Calculated properties

formula, symmetry, system, theory, average volume per atom [Å3/atom], observed
monoclinic Pb3Hg2Te5, "C2/m, No. 12", -, DFT (PBEsol), 30.7, -
monoclinic PdIrGeSi, "Pm, No. 6", -, SevenNet-0 (machine-learned potential), 15.7, -
tetragonal TiTaCo6, "P4/mmm, No. 123", -, MACE-MPA-0 (machine-learned potential), 11.9, -
cubic zirconium(III) nitride, -, -, RPBE, 12.3, volume = 11.99 Å³/atom (diffraction)
rhombohedral Y2PbTiO6, "R32, No. 155", -, optB88-vdW, 15.1, -
α-PbO2-type tin(IV) oxide, "Pbcn, No. 60", -, PET-OMAD-S (machine-learned potential), 11.9, SnO2 (P42/mnm): volume = 11.92 Å³/atom (diffraction)
orthorhombic CoWP, "Pnma, No. 62", -, PET-OMAD-S (machine-learned potential), 11.9, -
monoclinic SnTi2O6, "C2, No. 5", +1.5% biaxial strain in the (001) plane, PET-MAD-S 1.6 (machine-learned potential), 19.1, -
SnGe3S4, Pm, -, DFT (LDA), 19.9, -
Sn4SSeTe2, P2/m, +3% biaxial strain in the (001) plane, DFT (PBE), 30.1, -
loellingite iron diarsenide, -, -, DFT (PBEsol), 14.7, volume = 15.24 Å³/atom (diffraction)
Cd2HgZnSe4, Cm, +2% biaxial strain in the (001) plane, DFT (PBE), 28.8, -